DFT results

According to r2SCAN+rVV10, La6Ge2SbTe3 [C2/m] has a bulk elastic modulus of 58 GPa.
At the HSE06 level, Ca4Zr4Ge7O24(CO4) [P1] shows a calculated E_g of 5.70 eV.
At the r2SCAN level, Rh2Al5 [P6_3/mmc] shows a net magnetization of 0.00 Bohr magnetons per atom.
According to HSE06, Ra19In9N9 [C2/m] has a calculated E_g of 0.00 eV.
At the r2SCAN level, Sr2GdTaO6 [P2_1/c] shows a D_calc of 7.05 g/cm³, an energy relative to competing phases of -31 meV/atom and a crystal binding energy relative to isolated atoms of 6.68 eV per atom.
According to r2SCAN+rVV10, chalcopyrite AgGaTe2 has a V/N of 30.2 Å³/atom. In experiments on it, the volume is 29.51 Å³/atom (diffraction).
At the r2SCANh level, ZnMnGeO4 [Pnma] shows a net magnetization of 0.00 Bohr magnetons per atom.
According to r2SCAN, GaIrO4 [P2_1/c] has a V/N of 10.3 Å³/atom.
At the r2SCAN+U level, Sr4Ca3CdCo4(PO4)8 [P1] shows a formation energy from the elements of -2.74 eV per atom.
According to r2SCAN, Ag2MgSiSeS3 [Cm] has a formation energy from the elements of -0.72 eV per atom.
According to r2SCAN, Fe2Co13 [C2/m] has a formation energy from the elements of -0.05 eV per atom.
According to a learned potential (on structures that it relaxed and DFT didn't), pyrochlore La2Sn2O7 (ion: O, by: vacancy, directions: 3) has an E_m(V_O) for 3D percolation (MLIP) of 0.78 eV.
According to r2SCAN, the (120) surface of CdIn2GeN4 [Pmn21] has a surface energy of 1.48 J/m2.
According to r2SCAN+rVV10, Pt2SnSe3 [P-3m1] has a rigidity modulus of 28 GPa and a Young's modulus of elasticity of 75 GPa.
According to r2SCAN+DMFT at 600 K with a fixed double counting, YCo3B2 [P6/mmm] (double counting: fixed, kelvin: 600) has a relative DMFT spectral weight of the magnetic ions at the poorer gap edge (taken as 0 for no gap or a gap set by a wide band) of 0.00 %.
According to r2SCAN, ZrMoN2 [P-6m2] has a formation energy from the elements of -1.04 eV per atom.
According to HSE06, Ba2ZnMoO6 [Fm-3m] has a formation energy from the elements of -2.38 eV per atom.
According to HSE06, ErTiO3Cl [C2/m] (remark: 4f levels left out) has a calculated minimum direct band gap of 4.92 eV.
At the r2SCAN level, Ag8OsV7F48 [R-3] shows a formation energy from the elements of -2.47 eV per atom.
According to r2SCAN+rVV10, La4Ir2I3 [P-3m1] has a formation energy from the elements of -1.28 eV per atom.
According to r2SCAN, against HSE06's band edges, indium substituting for vanadium (In_V) in Zn6VO4(PO4)3 [P1] has an E_C − E_D of 3.22 eV, a defect-related photoluminescence (PL) peak energy of 1.51 eV and a classical barrier for nonradiative carrier capture of 0.40 eV.
At the a fit to the RPA's screening (on r2SCAN's bands) level, AgCd2InS4 [I-42m] shows a screening wavenumber of 1.22 Å⁻¹.
At the r2SCAN level, Hf2NbGe2 [P4/mbm] shows a net magnetization of 0.00 Bohr magnetons per atom.
According to r2SCAN, Na2Ba6Ni [Fm-3m] has a net magnetization of 0.11 Bohr magnetons per atom.
According to r2SCAN+rVV10, MgHgSi2P4 [I-4] has a V/N of 20.8 Å³/atom.
At the G0W0@r2SCAN, with the vacuum from r2SCAN level, a (1 1 -2) slab of yavapaiite-type BaGe(PO4)2 shows a G0W0 ionization potential of 9.95 eV and an EA (G0W0) of 1.95 eV.
At the PBEsol level, the (31-1) surface of Mo5C2 [C2/c] shows a surface energy of 3.07 J/m2.
At the r2SCAN level, a (0 0 1) slab of D022 NbPd3 shows a surface energy of 2.18 J/m2.
At the HSE06 level, calcite CaCO3 [R-3c] shows a calculated minimum direct band gap of 7.36 eV, a D_calc of 2.68 g/cm³ and an energy relative to competing phases of -248 meV/atom. As measured, it has a density of 2.712 g/cm³ (calcite, 298 K).
According to r2SCAN, Ac2O3 [P-3m1] has a hydrogenic donor ionization energy E_D of 10.3 meV, an effective donor Bohr radius a_D of 28.9 angstrom and a static relative permittivity ε_r screening a point charge of 24.1.
According to r2SCAN, the (112) surface of LaNi2Si2 [I4/mmm] has a H2O adsorption energy ΔE_ads in the molecular state from r2SCAN of -0.88 eV.
At the r2SCAN level, a (11-21) slab of MgCdGe [P-62m] shows a H2 adsorption energy ΔE_ads in the molecular state from r2SCAN of -0.07 eV.